Calculated properties

| compound | symmetry | case | theory | remark | result | observed |
|---|---|---|---|---|---|---|
| hexagonal tantalum diboride | - | - | PBEsol | - | C13 210.0 GPa; C33 485.0 GPa; C44 227.4 GPa; Voigt-Reuss-Hill Poisson ratio ν_VRH 0.230; polycrystalline P-wave velocity 6.961 km s⁻¹; polycrystalline transverse sound velocity 4.121 km s⁻¹ | - |
| Cd4SeTe3 | #115 | - | r2SCAN | - | C13 36.94 GPa; C33 52.52 GPa; C44 20.12 GPa; Voigt-Reuss-Hill Poisson ratio ν_VRH 0.349; polycrystalline P-wave velocity 3.320 km s⁻¹; polycrystalline transverse sound velocity 1.598 km s⁻¹ | - |
| CaZn3O4 | #121 | - | PBEsol | - | C13 115.6 GPa; C33 130.5 GPa; C44 48.16 GPa; Voigt-Reuss-Hill Poisson ratio ν_VRH 0.392; polycrystalline P-wave velocity 5.826 km s⁻¹; polycrystalline transverse sound velocity 2.456 km s⁻¹ | - |
| 1T-platinum(IV) selenide | #164 | - | PBE+D3(BJ) | - | C13 42.91 GPa; C33 61.68 GPa; C44 45.07 GPa; Voigt-Reuss-Hill Poisson ratio ν_VRH 0.242 | PtSe2 (layered, P-3m1): C33 = 31.8 GPa (film, low-frequency Raman and coherent phonon spectroscopy) |
| SrAl2HfO6 | P4/mmm | - | r²SCAN+rVV10 | - | C13 119.8 GPa; C33 408.0 GPa; C44 162.2 GPa; Voigt-Reuss-Hill Poisson ratio ν_VRH 0.221; polycrystalline P-wave velocity 7.769 km s⁻¹; polycrystalline transverse sound velocity 4.651 km s⁻¹ | - |
| ZnSiN2 | R3m | - | PBE+D3(BJ) | - | C13 91.68 GPa; C33 369.6 GPa; C44 76.90 GPa | - |
| Sc2SeTe2 | R3m | - | PBE+D3(BJ) | - | C13 16.66 GPa; C33 51.92 GPa; C44 14.87 GPa; Voigt-Reuss-Hill Poisson ratio ν_VRH 0.248 | - |
| YGa2 | #191 | - | PBEsol | - | C13 46.00 GPa; C44 62.96 GPa; melting temperature 1559 K; Voigt-Reuss-Hill Poisson ratio ν_VRH 0.208; polycrystalline P-wave velocity 5.062 km s⁻¹; polycrystalline transverse sound velocity 3.072 km s⁻¹ | melting point = 1623 K (congruent melting) |
| lithium indium disulfide | #156 | - | LDA | - | C13 23.61 GPa; C33 59.78 GPa; C44 11.27 GPa; Voigt-Reuss-Hill Poisson ratio ν_VRH 0.334; polycrystalline P-wave velocity 4.191 km s⁻¹; polycrystalline transverse sound velocity 2.094 km s⁻¹ | - |
| Li2PtH4 | #139 | - | PBE | - | C13 8.04 GPa; C33 67.26 GPa; C44 8.58 GPa; Voigt-Reuss-Hill Poisson ratio ν_VRH 0.275; polycrystalline P-wave velocity 3.138 km s⁻¹; polycrystalline transverse sound velocity 1.749 km s⁻¹ | - |
| InAlO3 | #167 | - | PW91 | - | C13 82.82 GPa; C33 293.1 GPa; C44 91.98 GPa; Voigt-Reuss-Hill Poisson ratio ν_VRH 0.278; polycrystalline P-wave velocity 7.118 km s⁻¹; polycrystalline transverse sound velocity 3.946 km s⁻¹ | - |
| Cs3IBr2 | #187 | - | LDA | - | C13 13.20 GPa; C33 29.63 GPa; C44 11.38 GPa; Voigt-Reuss-Hill Poisson ratio ν_VRH 0.357; polycrystalline P-wave velocity 2.326 km s⁻¹; polycrystalline transverse sound velocity 1.097 km s⁻¹ | - |
| bct indium metal | - | - | PBE+D3 | - | C13 36.40 GPa; C33 43.74 GPa; C44 10.54 GPa; Voigt-Reuss-Hill Poisson ratio ν_VRH 0.436; polycrystalline P-wave velocity 2.538 km s⁻¹; polycrystalline transverse sound velocity 0.855 km s⁻¹ | C13 = 40.51 GPa (tetragonal), C33 = 44.9 GPa (tetragonal, single crystal), C44 = 6.52 GPa (tetragonal, single crystal), Poisson's ratio = 0.45 (cast), longitudinal speed of sound = 2.56 km/s (polycrystal, 293 K), transverse speed of sound = 0.91 km/s |
| LaYAl2O6 | #164 | - | PBEsol | - | C13 146.1 GPa; C33 269.4 GPa; C44 116.2 GPa; Voigt-Reuss-Hill Poisson ratio ν_VRH 0.332; polycrystalline P-wave velocity 7.099 km s⁻¹; polycrystalline transverse sound velocity 3.559 km s⁻¹ | - |
| SnSi4C5 | #160 | - | GFN1-xTB (tight binding) | - | C13 81.38 GPa; C33 421.2 GPa; C44 93.30 GPa | - |
| InGa3S4 | P3m1 | - | PBE+D3(BJ) | - | C13 11.11 GPa; C33 36.46 GPa; C44 11.10 GPa; Voigt-Reuss-Hill Poisson ratio ν_VRH 0.240 | - |
| wurtzite boron monophosphide | - | - | PBEsol | - | C13 27.57 GPa; C33 465.4 GPa; C44 133.8 GPa; Voigt-Reuss-Hill Poisson ratio ν_VRH 0.135; empirical-model Hv 24.77 GPa; polycrystalline P-wave velocity 11.37 km s⁻¹ | BP (F-43m): Poisson's ratio = 0.19; BP (sphalerite (L.T.), F-43m): microindentation hardness = 37 GPa |
| PbCuPF | #123 | - | WC | - | C13 34.67 GPa; C33 315.3 GPa; C44 17.56 GPa; Voigt-Reuss-Hill Poisson ratio ν_VRH 0.299; polycrystalline P-wave velocity 3.897 km s⁻¹; polycrystalline transverse sound velocity 2.085 km s⁻¹ | - |
| Al4AsSb3 | R3m | - | PBEsol | - | C13 31.31 GPa; C33 110.8 GPa; C44 26.85 GPa | - |
| MgHgS2 | R3m | - | PBEsol | - | C13 40.81 GPa; C33 86.37 GPa; C44 14.05 GPa; Voigt-Reuss-Hill Poisson ratio ν_VRH 0.372; polycrystalline P-wave velocity 3.997 km s⁻¹; polycrystalline transverse sound velocity 1.804 km s⁻¹ | - |
| K2CdZnP2 | #187 | on the lattice of K2CdZnAs2 | PBEsol | doubtful | C13 4.66 GPa; C33 29.41 GPa; C44 13.73 GPa | - |
| TaMoC2 | #164 | - | PBEsol | - | C13 259.1 GPa; C33 669.4 GPa; C44 237.0 GPa; Voigt-Reuss-Hill Poisson ratio ν_VRH 0.247; polycrystalline P-wave velocity 7.262 km s⁻¹; polycrystalline transverse sound velocity 4.210 km s⁻¹ | - |
| magnesium germanium nitride | #166 | - | PBE | - | C13 46.92 GPa; C33 415.8 GPa; C44 122.2 GPa; Voigt-Reuss-Hill Poisson ratio ν_VRH 0.195; polycrystalline P-wave velocity 8.368 km s⁻¹; polycrystalline transverse sound velocity 5.150 km s⁻¹ | - |
| vanadium(IV) sulfide | #164 | - | rev-vdW-DF2 | - | C13 17.53 GPa; C33 48.27 GPa; C44 19.74 GPa; Voigt-Reuss-Hill Poisson ratio ν_VRH 0.200 | - |